crystal  space group  case  theory  remark  result  lab value
Mn5MoV4(110) surface  P4/mmm  8.1 Å film  SevenNet-l3i5 (machine-learned potential)  -  surface energy γ 2.95 J/m2  -
AlGaMg3N4  Cc  neutral missing gallium atom, 36-atom cell  optB86b-vdW  -  largest local spin magnetic moment μ_spin 0.282 μB  -
Ni5PdPtFe  P4/mmm  aluminum substitutional on nickel (next to 4 Fe and 8 Ni), 1 in 20  PBEsol+DMFT  -  maximum long-time d-shell magnetic moment in the paramagnetic phase 2.547 μB; largest unscreened (instantaneous) d-shell local moment 2.761 μB  -
RhCoCa3O6  R-3c  neutral calcium antisite on the cobalt site, 44-atom cell  PBEsol  -  net spin magnetisation per cell 12.67 μB; largest local spin magnetic moment μ_spin 2.718 μB  -
TaLaSr2O6  P2_1/c  neutral tantalum antisite on the lanthanum site, 40-atom cell  PBEsol  doubtful: the moment doesn't fit the electron count, so bands are partly filled on this k-mesh  calculated largest spacing between adjacent energy levels near the Fermi level 3.053 eV; calculated energy gap between occupied and unoccupied states 0.000 eV  -
SrLa2Cu6  -  (10-10) film, about 13 Å thick ({11-20} on the underlying hexagonal axes), with Ni for the outermost Cu  r2SCAN  -  D(E) averaged from about 0.2 eV below to about 0.2 eV above E_F 0.434 states/eV per atom  -
RuY6Sb2  P-62m  neutral missing yttrium atom (12-fold site), 27-atom cell  r2SCAN+SOC  -  D(E) averaged from about 0.4 eV below to about 0.4 eV above E_F 0.860 states/eV per atom  -
Zn4Y3Sr  P4/mmm  neutral missing yttrium atom (site 2 of 3), 32-atom cell, from the pure elements  r2SCAN  -  defect formation energy 1.93 eV  -
AlPt6Y2(001) surface  C2/m  12.0 Å film  PET-MAD-S 1.6 (machine-learned potential)  -  surface energy γ 0.99 J/m2  -
beta-Lu2Si2O7  -  tantalum substitutional on lutetium, 25% Ta  HSE06  -  calculated largest spacing between adjacent energy levels near the Fermi level 4.366 eV; calculated energy gap between occupied and unoccupied states 1.709 eV; net spin magnetisation per cell 2 μB  undoped Lu2Si2O7 (C2/m): optical gap = 7.15 eV (10 K, exciton peak in synchrotron VUV luminescence excitation)
AuPd2Si4(10-11) surface  R-3m  10.0 Å film  r2SCAN  -  surface energy γ 0.88 J/m2  -
NbK2FrO4  I-42m  -  HISS  -  calculated E_g (direct) 5.825 eV; hole effective mass (harmonic mean over directions) 2.633 m_0  -